Computed values

PtMoS4 in P-3m1; GFN1-xTB (tight binding) (remark: doubtful: it relaxed to a cell whose proportions differ from the given one's by over 8%); single-crystal elastic constant C33 85.16 GPa; single-crystal elastic constant C44 0.43 GPa; Poisson's ratio (Voigt–Reuss–Hill average) 0.416
LiMnAs in P4/nmm, +1% biaxial strain in the (001) plane, other dimensions held; DFT-LDA; largest atomic spin magnetic moment 3.264 μ_B [experiment: LiMnAs (P4/nmm): ordered moment = 3.72 μB (for Mn, at 1.6 K, by neutron diffraction, on a powder)]
Ti2NbN3 in I4/mmm, tetragonal; r2SCAN meta-GGA; calculated band gap E_g 0.00 eV
KMgScN2 in P-4m2, tetragonal, uniaxial strain ∥ [001]: +2.4%; DFT (PBEsol); a-axis lattice constant 3.894 Å; c-axis length 6.353 Å; ρ 2.351 g/cm3; average nearest-neighbor distance 2.304 Å; shortest Mg–X distance (X in the first shell) 2.120 Å; first-shell Mg bond distance (max.) 2.120 Å
MgRuAs2 in R3m, rhombohedral; DFT (PBE); formation energy from the elements 0.06 eV/atom
FePt2Pd in P4/mmm, tetragonal; PET-OMat-S (machine-learned potential) (remark: not the ground state); Voigt–Reuss–Hill shear modulus 74.65 GPa; polycrystalline Young's modulus (Hill) 197.2 GPa; single-crystal elastic constant C11 243.5 GPa; single-crystal elastic constant C12 157.0 GPa; single-crystal elastic constant C13 149.6 GPa; single-crystal elastic constant C33 251.6 GPa
Se in P3121, -3% biaxial strain in the (0001) plane; PBE+D3(BJ); volume 23.4 A^3/atom [experiment: unstrained Se (P3121): volume = 26.10 Å³/atom (diffraction)]
CoPtNi2Si4 in Pm, monoclinic; TPSS; volume 12.6 A^3/atom
In3GaAs2Sb2 in R3m, -1% uniaxial strain along [11-20]; DFT (PBE); strain energy E_s 0.563 meV atom⁻¹; uniaxial normal stress (compression negative) -0.600 GPa
cristobalite-type AlPO4 in I-4; PET-MAD-S 1.6 (machine-learned potential); single-crystal elastic constant C44 20.13 GPa; Poisson's ratio (Voigt–Reuss–Hill average) 0.169; aggregate compressional wave velocity V_P 5.317 km s⁻¹; shear sound speed (polycrystalline) 3.357 km s⁻¹; Debye characteristic temperature from elastic data 441.4 K [experiment: AlPO4 (α-quartz type, P3121): Poisson's ratio = 0.09 (298 K, Hill average from single-crystal constants, ultrasonic pulse), longitudinal speed of sound = 5.29 km/s (298 K, Hill average from single-crystal constants, ultrasonic pulse), transverse speed of sound = 3.55 km/s (298 K, Hill average from single-crystal constants, ultrasonic pulse), Debye temperature = 492.5 K (298 K, from elastic constants, ultrasonic pulse)]
Mg2HgSeTe2 in I-4m2, tetragonal, +3.6% isotropic strain within the (001) plane; r2SCAN+SOC; strain energy E_s 9.189 meV atom⁻¹; mean in-plane normal stress in the tension-positive convention 1.268 GPa
InAl2As3 in P3m1, trigonal; DFT (PBE); hole effective mass m_h* harmonically averaged over directions 0.165 m₀; Voigt–Reuss–Hill shear modulus 34.38 GPa; polycrystalline Young's modulus (Hill) 86.48 GPa; single-crystal elastic constant C11 111.0 GPa; single-crystal elastic constant C12 36.41 GPa
Sn2SSe in P4/mmm, +1.6% uniaxial strain along [100], other dimensions held; WC; strain energy E_s 2.001 meV atom⁻¹; uniaxial normal stress (compression negative) 1.491 GPa
NiV2O6 in C2/m; DFT-LDA (remark: doubtful: it includes the strain energy of another functional's geometry); formation energy from the elements -2.23 eV/atom
RuCrCN in P6_3mc, hexagonal; r2SCAN meta-GGA; ρ 8.101 g/cm3; average nearest-neighbor distance 1.989 Å; a-axis lattice constant 2.800 Å; c-axis length 10.81 Å; avg. NN distance at the Cr site (6 neighbors) 2.034 Å
PbFCl in P6_3/mmc, hexagonal, uniaxial strain ∥ [0001]: -0.5%; DFT (PBE) (remark: without LO-TO splitting); top zone-centre optical mode 237 cm^-1
Mn2PBr in R-3m, rhombohedral; DFT (PBE) (remark: not the ground state); calculated band gap E_g 0.00 eV
RuCoNi2 in F-43m, cubic; AM05; volume 11.3 A^3/atom
ScMn2AlC in P4/mmm, tetragonal, ferromagnetic order; MS2; net magnetic moment μ 0.55 μB/atom
α-quartz silicon dioxide in P3_121, trigonal, +2% isotropic strain within the (0001) plane; HSE06@PBE; calculated band gap E_g 7.41 eV [experiment: unstrained SiO2 (quartz, P3121): band gap = 9.0 eV (approximate)]
SnSiS2Se2, free-standing 2D crystal; DFT-LDA (remark: doubtful); ionization potential 6.24 eV
SrAg4PBi in R3m, rhombohedral; DFT (PBEsol); volume 21.4 A^3/atom
InGaAlAs3 in P3m1, +0.75% uniaxial strain along [11-20]; SevenNet-0 (machine-learned potential); minimum optical phonon frequency ω_min at the Γ point (imaginary modes negative) 42.73 cm^-1
NbN in Fm-3m, at 3 GPa; r2SCAN meta-GGA; volume 10.9 A^3/atom [experiment: NbN (Fm-3m) at ambient pressure: volume = 10.47 Å³/atom (diffraction)]
rock-salt PbTe in Fm-3m, -0.5% biaxial strain in the (110) plane; DFT (PBE); volume 35.1 A^3/atom [experiment: unstrained PbTe (Fm-3m): volume = 33.90 Å³/atom (diffraction)]
CsLaCrO4 in P4/nmm; PBE+U; volume 16.2 A^3/atom
SnSiO4 in F-43m, cubic; DFT (PBE) (remark: doubtful); hole effective mass m_h* harmonically averaged over directions 2.542 m₀
Pb2Rh in I4/mcm, tetragonal; revTPSS; calculated band gap E_g 0.00 eV [experiment: band gap = 0 eV (C16, a metal, no gap)]
Cd3ZnS2Se2 in Pm, +1.2% biaxial strain in the (001) plane; DFT (PBEsol); volume 25.3 A^3/atom
LiAgTa2O6 in R3, -1% biaxial strain in the (0001) plane; DFT (PBE); a-axis lattice constant 5.366 Å; c-axis length 14.10 Å; ρ 8.115 g/cm3; average nearest-neighbor distance 2.006 Å; shortest Ta–X distance (X in the first shell) 1.940 Å; first-shell Ta bond distance (max.) 2.081 Å
VPtTe4 in P2/m, monoclinic, -3% isotropic strain within the (001) plane; r2SCAN+rVV10; DOS within ~0.2 eV of E_F 0.403 states/eV per atom; spin polarization near E_F 19.57 %; largest atomic spin magnetic moment 1.869 μ_B
zinc-blende cuprous chloride, uniaxial strain ∥ [110]: +4.5%; PET-OMAD-S+D3(BJ) (machine-learned potential) (remark: without LO-TO splitting); top zone-centre optical mode 204 cm^-1 [experiment: unstrained CuCl (F-43m): highest zone-centre phonon = 166 cm⁻¹ (4.2 K, inelastic neutron scattering)]